{"compound": "erbium cobalt silicide (ErCo2Si2)", "space_group": "#139", "method": "MACE-MPA-0 (machine-learned potential)", "mean atomic volume [Å^3/atom]": 14.5, "lab value": "volume 14.56 Å³/atom (295 K, diffraction)"}
{"compound": "Pd2AuIn2 intermetallic", "space_group": "#127", "method": "MACE-MPA-0 (machine-learned potential)", "mean atomic volume [Å^3/atom]": 19.0}
{"compound": "Ta2RuSi2", "space_group": "C2/m", "method": "r²SCAN+rVV10", "mean atomic volume [Å^3/atom]": 14.9}
{"compound": "C1 P2 Sc4", "space_group": "#55", "method": "PBEsol", "mean atomic volume [Å^3/atom]": 17.4}
{"compound": "zirconium dioxide", "space_group": "#29", "method": "r2SCAN", "mean atomic volume [Å^3/atom]": 11.4, "lab value": "volume 11.28 Å³/atom (diffraction)"}
{"compound": "RhIn4 intermetallic", "space_group": "#123", "method": "r2SCAN", "mean atomic volume [Å^3/atom]": 24.3}
{"compound": "TaW5 intermetallic", "space_group": "#12", "method": "PET-MAD-S 1.6 (machine-learned potential)", "mean atomic volume [Å^3/atom]": 16.2}
{"compound": "ordered In0.25Ga0.75Se", "space_group": "#221", "method": "r2SCAN", "mean atomic volume [Å^3/atom]": 21.8}